DFT results

WReS2Se2, 2D slab | rSCAN | D(E) averaged from about 0.2 eV below to about 0.2 eV above EF: 0.430 states/eV per atom
MoTiCN in Pm, no. 6, using the CrTiCN cell parameters | optB86b-vdW | D(E) averaged from about 0.4 eV below to about 0.4 eV above EF: 0.315 states/eV per atom
ordered Ga0.5Al0.5Sb in C2/m, no. 12, +1% isotropic strain within the (001) plane | r²SCAN | mean atomic volume: 24 Å3/atom
Na2AgSbO4 in P-6m2 | SevenNet-0 (machine-learned potential) | lowest optical-branch frequency at the BZ center (negative for an imaginary mode): 18.08 1/cm
ZrTe5 in Cmcm | PBE+D3(BJ) | K0: 27 GPa
AlGaO3 in R3c, no. 161 | PBE+D3 | mean atomic volume: 9 Å3/atom
indium(III) nitride, strained +1.5% in shear between [11-20] and [0001] | GFN1-xTB (tight binding) (remark: without LO-TO splitting) | highest-frequency Γ mode without LO–TO splitting: 432 1/cm [measured: InN (F-43m): highest zone-centre phonon = 457 cm⁻¹ (film, Raman scattering)]
Ge2SSe in Pmn21 | mBJ | conduction-band effective mass: 0.35 m0
PtTiN2 in R-3m, no. 166, at 15 GPa | WC | D(E) averaged from about 0.2 eV below to about 0.2 eV above EF: 0.678 states/eV per atom | average vF: 3.540 10⁵ m/s
fluorite-type CoSi2 in Fm-3m | GGA-PBE | mean atomic volume: 13 Å3/atom [measured: volume = 12.87 Å³/atom (diffraction)]
tin(IV) sulfide in I-42d, no. 122 | GGA-PBE | mean atomic volume: 31 Å3/atom
ordered Si0.5Ge0.5 in Pmma, no. 51, at 6 GPa | GGA-PBEsol | longest center-to-vertex distance in the Si coordination polyhedron: 2.356 Å | ΔV/V: -6.159 %
gallium(III) nitride | PW91 (remark: without LO-TO splitting) | highest-frequency Γ mode without LO–TO splitting: 652 1/cm [measured: highest zone-centre phonon = 692 cm⁻¹ (300 K, inelastic x-ray scattering)]
ordered Rb0.5K0.5NbO3 in P4/mmm, no. 123 | SevenNet-l3i5 (machine-learned potential) | lowest optical-branch frequency at the BZ center (negative for an imaginary mode): -240.9 1/cm
Zr2Nb3C2N3 in R3m, no. 160, ε_biax = +2% in the (11-20) plane, all other strains zero | r²SCAN | D(E) averaged from about 0.2 eV below to about 0.2 eV above EF: 0.347 states/eV per atom | E(ε) − E(0): 17.98 meV per atom | mean biaxial stress (tension positive): 12.15 GPa
In2NP in Pmc21 | GGA-PBE | lattice parameter a: 3.881 Å | lattice parameter b: 6.743 Å | cell length c: 6.345 Å | density: 5.492 g/cm^3 | mean nearest-neighbour (NN) spacing: 2.298 Å